| crystal | space group | system | experiment | functional | remark | result |
|---|---|---|---|---|---|---|
| double perovskite DyBa2SbO6 | - | molybdenum on the antimony site, 1 of 4 replaced | - | DFT-PBEsol | doubtful: the run may have ended in a false, metastable or unconverged electronic or spin state | mean density of states in a window of roughly ±0.4 eV centred on EF 0.516 states/eV per atom; largest on-site spin moment 4.788 Bohr magnetons |
| tetragonal Ag4NaCl5 | I4/mmm, no. 139 | - | - | vdW-DF-cx | doubtful: it includes the strain energy of another functional's geometry | heat of formation -0.9 eV atom⁻¹ |
| rhombohedral Ga2Zn3Se6 | R3, no. 146 | antimony on the selenium site (site 1 of 4), 1 of 18 replaced | - | DFT-HSE06 | doubtful: it includes the strain energy of another functional's geometry | energy of substitution 2.7 eV |
| monoclinic HgCu2SiSeTe3(010) | Cm, no. 8 | 12.8 Å slab | - | HSEsol | doubtful: the cells may differ in a second way, such as a distortion that only some of them made, so their differences needn't come from the stated change | EA 4.7 eV |
| monoclinic W10GeSi5 | C2, no. 5 | copper on the silicon site (next to 2 Ge and 8 W), 1 of 10 replaced | - | PET-OMAD-S (machine-learned potential) | - | energy of substitution 0.4 eV |
| tetragonal ZnZr4Hf(110) | P4/mmm, no. 123 | 8.9 Å slab | - | DFT-r2SCAN | - | electron work function 4.0 eV |
| monoclinic CrLi2Cl4 | C2/c, no. 15 | neutral interstitial chromium, supercell of 28 atoms | - | DFT-PBEsol | not the ground state | total spin magnetic moment of the cell 22 Bohr magnetons; largest on-site spin moment 3.867 Bohr magnetons |
| monoclinic Co4NbTi | C2/m, no. 12 | neutral niobium-site vacancy, relative to the pure elements, supercell of 36 atoms | - | DFT-HSE06 | doubtful: it includes the strain energy of another functional's geometry | energy of formation 2.6 eV |
| In4SbSe3 | I4/mmm | - | - | PET-MAD-S 1.6 (machine-learned potential) | - | cell volume per atom 26 Å^3/atom |
| monoclinic Ni8YLa3 | Cm, no. 8 | neutral nickel-site vacancy (site 4 of 4), relative to the pure elements, supercell of 36 atoms | - | DFT-HSE06 | doubtful: it includes the strain energy of another functional's geometry | energy of formation 1.6 eV |
| tetragonal Zr4YN4(001) | I4/m, no. 87 | 6.8 Å slab | - | mBEEF | - | mean density of states in a window of roughly ±0.2 eV centred on EF 0.331 states/eV per atom |
| monoclinic Al2K2SeSTe2 | C2, no. 5 | - | - | DFT-PBEsol | doubtful: two programs disagree under PBEsol | orientationally averaged effective hole mass (harmonic average) 1.249 m0 |
| tetragonal Sn5GaMg4(110) | P4/mmm, no. 123 | 9.4 Å slab | - | DFT-PBEsol | doubtful | mean density of states in a window of roughly ±0.2 eV centred on EF 0.344 states/eV per atom |
| triclinic Pt3Ni3Pd2Fe2 | P1, no. 1 | - | - | DFT-PBEsol | - | heat of formation -0.1 eV atom⁻¹ |
| rhombohedral Bi2AuPt | R-3m, no. 166 | - | - | DFT-r2SCAN | - | cell parameter a 4.044 Å; c 20.78 Å; density ρ 13.71 g cm⁻³; average nearest-neighbor distance 2.861 Å; shortest nearest-neighbor distance 2.812 Å |
| ScZr2Bi | Cmcm | (110) surface, 8.3 Å film | - | DFT-r2SCAN | - | mean density of states in a window of roughly ±0.2 eV centred on EF 1.217 states/eV per atom |
| monoclinic ZrHfSe2Te2 | Pm, no. 6 | 2D slab, layer count 4 | - | DFT-r2SCAN | doubtful: the gap is so narrow that the bands may be crossed or inverted | calculated band gap 0.0 eV |
| rhombohedral NiRhTi2Sb2(11-20) | R3m, no. 160 | 6.3 Å slab | - | DFT-HSE06 | doubtful: it includes the strain energy of another functional's geometry | surface energy σ 1.4 J m⁻² |
| Rb2LiIrH6 | P-3m1 | (11-20) surface, 8.9 Å film | - | HSEsol+SOC | - | ionization energy 4.7 eV |
| SrNbNO2 | I4cm | (100) surface, 11.1 Å film | bulk SrNbNO2 (perovskite, I4/mcm): band gap 1.8 eV (powder, UV-vis diffuse reflectance spectroscopy) | DFT-r2SCAN | - | calculated Eg^dir 2.160 eV |
| tetragonal InIr2Nb2(100) | P4/mbm, no. 127 | 11.5 Å slab | - | MGGAC | - | mean density of states in a window of roughly ±0.2 eV centred on EF 0.721 states/eV per atom |
| monoclinic CuBS2 | P21, no. 4 | - | - | DFT-PBEsol | - | heat of formation -0.3 eV atom⁻¹ |
| monoclinic Ga5In3As8 | Pm, no. 6 | neutral indium-site vacancy (site 1 of 3), supercell of 32 atoms | - | DFT-PBEsol | - | calculated highest occupied to lowest unoccupied eigenvalue gap 0.000 eV |
| trigonal ZrHf3C2S2 | P3m1, no. 156 | neutral sulfur on the carbon site (next to 3 Hf and 3 Zr), relative to the pure elements, supercell of 32 atoms | - | r²SCAN-L | doubtful: it includes the strain energy of another functional's geometry | energy of formation 0.9 eV |
| orthorhombic PdCr2V | Ama2, no. 40 | - | - | DFT-PBEsol | - | degree of spin polarisation around EF -0.01 %; enthalpy of mixing ΔH_mix from the Pm-3n end members Cr3Pd and V3Pd -6.640 meV atom⁻¹ |
| orthorhombic AlMnSi | Pnma, no. 62 | neutral silicon on the manganese site, supercell of 24 atoms | - | revTPSS | doubtful: the moment doesn't fit the electron count, so bands are partly filled on this k-mesh | total spin magnetic moment of the cell 2.5 Bohr magnetons; largest on-site spin moment 0.864 Bohr magnetons |
| rhombohedral CuMg2Ca2(11-20) | R-3m, no. 166 | 5.2 Å slab | - | HISS | - | electron work function 3.0 eV |
| tetragonal BiZrY(100) | I4/mmm, no. 139 | 6.4 Å slab | - | SevenNet-0 (machine-learned potential) | - | surface energy σ 0.9 J m⁻² |
| K2NiF4-type dicalcium silicate(001) | - | 11.6 Å slab | - | rigid-ion Morse (force field) | - | surface energy σ 1.0 J m⁻² |
| Al6P3As2Sb | Cm | neutral As-on-P antisite (site 1 of 3), 36-atom cell, from the pure elements | - | DFT-r2SCAN | - | energy of formation 0.2 eV |
| AgZrMg | - | film, in (110) orientation,, approximately 12 Å thick, indexed in the ordered unit cell, with Au on the outermost Ag sites | - | SCAN+rVV10 | - | electron work function 4.1 eV |
| Fe2Pd6Cu | Fmmm | (100) surface, 3.9 Å film | - | DFT-PBEsol | - | average nearest-neighbor distance 2.492 Å; distance between the top and bottom atomic planes of the slab 1.968 Å; shortest nearest-neighbor distance 2.464 Å |